Ru3Ir [Pmm2, No. 25] was studied in r2SCAN, where its electronic DOS in a window of about ±0.2 eV centered on the Fermi energy equals 0.786 states/eV per atom and its average vF equals 5.993 10⁵ m/s.
AgAuBi8 [C222, No. 21] was studied in MACE-MPA-0 (machine-learned potential), where its atomic volume equals 30.5 Å³/atom.
As measured, unstrained GaSe (P63/mmc) has a volume of 24.24 Å³/atom (diffraction). Within r²SCAN+D3(BJ), 2H beta-GaSe (+1% axial strain in the [0001] direction) is found to have an atomic volume of 24.7 Å³/atom.
Al4N3P [Cm, No. 8] (in the unit cell of Ga4N3P) was studied in HSE06, where its computed electronic band gap equals 1.03 eV.
Ta4InC2As [P-6m2, No. 187] was studied in HSE06, where its compression modulus equals 207 GPa.
Within HSE06, SnSiO4 [Cmmm, No. 65] is found to have a compression modulus of 264 GPa.
CoAu2PdIn [P3m1, No. 156] was studied in PBEsol, where its computed electronic band gap equals 0.00 eV.
Within PET-OMat-S (machine-learned potential), Co8Al [I4/mmm, No. 139] is found to have a lowest optical-branch frequency at the BZ center (negative for an imaginary mode) of 157.4 cm⁻¹.
Ti3WAlCo [Amm2, No. 38] was studied in r2SCAN, where its formation energy per atom equals -0.25 eV per atom.
Within PBEsol+D3, CdZnO2 [P3m1, No. 156] (+0.5% axial strain in the [1-100] direction) is found to have a strain-induced change in total energy of 0.073 meV per atom and an axial stress under uniaxial loading (tensile positive) of 0.368 GPa.
Within PBEsol+SOC, W2CoPt9 [P4/mmm, No. 123] is found to have a net spin moment of 0.13 μ_B/atom.
Within PBEsol, a 2D form of ZnI2 is found to have a valence band maximum below the vacuum level of 6.01 eV.